Computed values

When AlCu (P3m1) is calculated with DFT-LDA, the D(E) averaged from about 0.2 eV below to about 0.2 eV above EF is 0.286 states/eV per atom and the average Fermi velocity is 7.840 10⁵ m/s.

When SnGe4Pb (I-4m2) is calculated with DFT (PBE), the computed bandgap energy is 0.00 eV.

When zinc-blende SiC is calculated with RPBE, the computed bandgap energy is 1.39 eV. In the lab, SiC (F-43m) shows a band gap of 2.39 eV (cubic, 300 K).

When InMg3C (Pm-3m) is calculated with r2SCAN meta-GGA, the room-temperature resistivity is 10.0 μΩ-cm.

When B2 AgLi is calculated with r2SCAN meta-GGA, the V/N is 15.5 Å³/atom. Experiment gives it a volume of 15.90 Å³/atom (diffraction).

We ran DFT (PBEsol) on ordered Zr0.75Hf0.25N (Cmmm) and found that its wavenumber of the lowest-lying optical phonon at the Brillouin zone centre (negative if imaginary) is 135.5 1/cm, its electron-phonon mass enhancement parameter λ is 0.693 and its electron mean free path at 300 K is 5.838 nm.

We ran HSE06@PBE on LiBr (Fm-3m) (on the lattice of LiCl) and found that its computed bandgap energy is 6.88 eV. In the lab, unstrained LiBr (NaCl structure, Fm-3m) shows a band gap of 7.6 eV.

When stishovite (SiO2) (P42/mnm) is calculated with DFT (PBEsol), the a is 4.194 Å, the length of lattice vector c is 2.683 Å, the density is 4.228 g cm⁻³, the average nearest-neighbour interatomic distance is 1.768 Å and the mean Si–neighbor distance (6 nearest neighbors) is 1.783 Å. In experiments on SiO2 (P42/mnm), a = 4.18, c = 2.65 Å (stishovite, 298 K) and the density is 4.29 g/cm³ (stishovite, quenched, zero pressure).

When AlGaInN3 (P3m1) is calculated with DFT (PBEsol), the a is 3.259 Å, the length of lattice vector c is 8.062 Å, the density is 5.678 g cm⁻³, the average nearest-neighbour interatomic distance is 1.942 Å, the minimum distance from In to its nearest neighbors is 2.080 Å and the longest In–X distance (X = first-shell neighbor) is 2.173 Å.

We ran PBE+D3 on ordered Mg0.5Zn0.5O (R3m) (+1.5% biaxial strain in the (0001) plane, other dimensions held) and found that its strain energy Es is 4.574 meV atom⁻¹ and its mean in-plane normal stress in the tension-positive convention is 4.200 GPa.

When InAl2N3 (P-3m1) is calculated with HSEsol, the computed direct band gap is 4.225 eV.

We ran DFT (PBE) on YTe (P-6m2) and found that its V/N is 29.5 Å³/atom. Measurements on YTe (Fm-3m) find a volume of 28.30 Å³/atom (diffraction).

When InCu2Sc (Fm-3m) (on the lattice of TiCu2In) is calculated with LDA (VWN), the D(E) averaged from about 0.2 eV below to about 0.2 eV above EF is 0.343 states/eV per atom and the average Fermi velocity is 6.058 10⁵ m/s.

We ran DFT (PBEsol) on HT-CoLiO2 (-1% biaxial strain in the (10-10) plane) (remark: without LO-TO splitting) and found that its highest optical phonon frequency at Γ is 594 1/cm. In the lab, unstrained CoLiO2 (rhombohedral layered, R-3m) shows a highest zone-centre phonon of 595 cm⁻¹ (Raman spectroscopy).

We ran PBEsol+SOC on fcc Ag (+0.75% biaxial strain in the (001) plane) and found that its average Fermi velocity is 14.11 10⁵ m/s.

When ZnO (F-43m) (-2.4% uniaxial strain along [110]) is calculated with DFT (PBEsol), the V/N is 11.7 Å³/atom. As measured, unstrained ZnO (P63mc) has a volume of 11.90 Å³/atom (298 K, diffraction).

We ran DFT (PBEsol) on 2H delafossite InCuO2 (remark: doubtful) and found that its linear thermal expansivity along c at 300 K is 2.052 ×10⁻⁶ K⁻¹.

We ran DFT (PBEsol) on ScAg2In (Fm-3m) and found that its E_f is -0.36 eV atom⁻¹.

When zinc-blende CdTe (F-43m) is calculated with WC, the computed direct band gap is 0.742 eV. Experiment gives CdTe (F-43m) a band gap of 1.5 eV (zinc blende).

We ran r2SCAN meta-GGA on Be (P63/mmc) (remark: doubtful) and found that its phonon-induced electrical resistivity parallel to the basal plane at 300 K is 2.838 μΩ-cm. As measured, it has a resistivity of 3.12 μΩ cm (in the basal plane, 298 K).

When NbSiAs (P4/nmm) (-3.6% biaxial strain in the (001) plane, other dimensions held) is calculated with DFT (PBEsol) (remark: doubtful: the k-mesh, or the interpolation on it, may be too coarse), the phonon-induced electrical resistivity parallel to the basal plane at 300 K is 21.72 μΩ-cm, the phonon contribution to the c-axis resistivity at 300 K is 34.16 μΩ-cm, the electron-phonon mass enhancement parameter λ is 0.138 and the electron mean free path at 300 K is 19.21 nm. Experiment gives unstrained NbSiAs (P4/nmm) a resistivity of 410 μΩ cm (300 K).

We ran PET-OMAD-S (machine-learned potential) on AlAu2Ti (Fm-3m) and found that its G_VRH is 27.92 GPa, its aggregate Young's modulus Y (VRH) is 78.64 GPa, its elastic modulus C11 is 154.6 GPa, its elastic modulus C12 is 137.2 GPa, its elastic modulus C44 is 57.64 GPa and its isotropic Poisson ratio (VRH) is 0.408.

We ran WC on rock-salt NaCl (Fm-3m) (on the lattice of AgCl) and found that its computed direct band gap is 5.373 eV. Experiment gives unstrained NaCl (NaCl structure, Fm-3m) a band gap of 8.61 eV.

We ran DFT (PBEsol) on zinc-blende Si0.5Ge0.5 (F-43m) (-0.5% biaxial strain in the (001) plane) and found that its computed bandgap energy is 0.41 eV. In experiments on Si0.5Ge0.5 (alloy, amorphous), the optical gap is 1.43 eV (film, hydrogenated a-Si,Ge:H, about 50 at.% Ge, magnetron sputtered, Tauc plot).